DFT results

Q: What does HSE06 give for NpSn3 in Pm-3m (+1.5% biaxial strain in the (001) plane)?
A: The average DOS within approximately ±0.4 eV of the Fermi level is 0.508 states/eV per atom and the highest spin magnetic moment among all atomic sites is 3.918 Bohr magnetons.
Experimentally, unstrained NpSn3 (AuCu3 type, Pm-3m) has an ordered moment of 0.3 μB (for Np, Mössbauer resonance).

Task: estimate the PBEsol result for tetragonal TaV₆ in No. 139.
Answer: average DOS within approximately ±0.2 eV of the Fermi level 1.625 states/eV per atom, Hill shear modulus 37.42 GPa, E_VRH 105.6 GPa, elastic constant C11 288.0 GPa, elastic constant C12 148.6 GPa and elastic constant C13 156.0 GPa

Task: estimate the HSE06+D3(BJ) result for trigonal Ge₃S₄Te₂ in No. 156.
Answer: average DOS within approximately ±0.2 eV of the Fermi level 0.364 states/eV per atom

Task: estimate the MACE-MPA-0 (machine-learned potential) result for tetragonal FeNi₃ in No. 139.
Answer: enthalpy of formation -0.08 eV/atom

Task: estimate the HSE06 result for monoclinic ordered Ta₁.₇₅Nb₀.₂₅C in No. 6.
Answer: enthalpy of formation -0.77 eV/atom

Task: estimate the HSE06 result for monoclinic In₂VF₆ in No. 12.
Answer: total magnetic moment per atom 0.11 μB/atom

Q: What does HSE06 give for hexagonal diamond Si in P63/mmc?
A: The effective mass of electrons is 0.27 mₑ.
In the lab, Si (Fd-3m) shows an electron mass of 0.26 mₑ (a conductivity mass).

Task: estimate the r2SCAN result for InV4Cu3O12 in Im-3.
Answer: elastic constant C44 86.42 GPa, highest spin magnetic moment among all atomic sites 0.922 Bohr magnetons, Poisson's ratio ν_H in the Hill approximation 0.324, polycrystalline longitudinal sound velocity 7.785 km/s, aggregate shear-wave velocity V_S 3.970 km/s and θ_D^el 622.5 K

Q: What does PBEsol+SOC give for cubic NaTaO₃ in No. 221 (on the lattice of NaUO3) (remark: doubtful)?
A: The directionally averaged hole effective mass (harmonic mean) is 1.966 mₑ.

Task: estimate the HSE06 result for CrV3P4 in Pm (-1% biaxial strain in the (001) plane).
Answer: strain energy per atom 2.556 meV per atom and mean in-plane normal stress in the tension-positive convention -3.226 GPa

Task: estimate the r2SCAN result for tetragonal NiAg₃ in No. 139 (remark: doubtful: the average over energy may be far from the value at the Fermi level itself, and can even change the other way).
Answer: average DOS within approximately ±0.2 eV of the Fermi level 0.462 states/eV per atom

Q: What does sX-LDA give for CO2 in P42/mnm (at 0.5 GPa) (remark: doubtful)?
A: The directionally averaged hole effective mass (harmonic mean) is 2.784 mₑ.

Q: What does LAK give for tetragonal ScPd₅Sb in No. 123?
A: The average DOS within approximately ±0.2 eV of the Fermi level is 0.211 states/eV per atom.

Task: estimate the PBEsol result for NbVMo4 in P21/m (+2.4% biaxial strain in the (001) plane) (remark: doubtful).
Answer: strain energy per atom 20.67 meV per atom

Q: What does TASK give for 2H beta-GaSe (+1% uniaxial strain along [0001], other dimensions held)?
A: The median of the energy distribution of optical transitions is 5.997 eV.

Task: estimate the r2SCAN result for orthorhombic Pd₂PtNi₅ in No. 65.
Answer: total magnetic moment per atom 0.64 μB/atom

Task: estimate the r²SCAN-L result for monoclinic C₁₂H₂₈NiP₂Se₄ in No. 14 (at 3 GPa).
Answer: computed smallest valence-to-conduction band gap at the same k-point 1.156 eV

Q: What does MACE-MPA-0 (machine-learned potential) give for tetragonal ordered Ge₀.₅Sn₀.₅Ti₂C₂ in No. 82?
A: The frequency of the lowest Γ-point optical mode (negative values denote imaginary frequencies) is 76.09 cm⁻¹.

Task: estimate the r2SCAN result for SrCaPb in Pnma (+1.2% shear strain between [010] and [001]).
Answer: strain energy per atom 0.385 meV per atom and shear stress 0.288 GPa

Q: What does PBEsol give for monoclinic Ba₂Pd₂Ag in No. 15?
A: The average DOS within approximately ±0.2 eV of the Fermi level is 0.445 states/eV per atom, the Hill shear modulus is 18.41 GPa, the E_VRH is 49.33 GPa, the Poisson's ratio ν_H in the Hill approximation is 0.339, the polycrystalline longitudinal sound velocity is 3.127 km/s and the aggregate shear-wave velocity V_S is 1.542 km/s.

Q: What does PBEsol give for trigonal Sn₃SeTe₂ in No. 164 (P-3m1 order with 17% unlike pairs)?
A: The energy relative to the P-3m1 ordering with 33% unlike pairs is 1.036 meV per atom.

Task: estimate the r²SCAN+rVV10 result for monoclinic ordered CrAl₀.₅In₀.₅Se₃ in No. 8 (spins ferromagnetic).
Answer: highest spin magnetic moment among all atomic sites 3.174 Bohr magnetons

Q: What does r2SCAN give for CuZnO2 in P3m1 (+1% uniaxial strain along [1-100])?
A: The mean atomic volume is 11.6 Å^3/atom.

Q: What does HSE06 give for Nb2PtNi3 in Pmm2?
A: The computed VBM–CBM gap is 0.00 eV.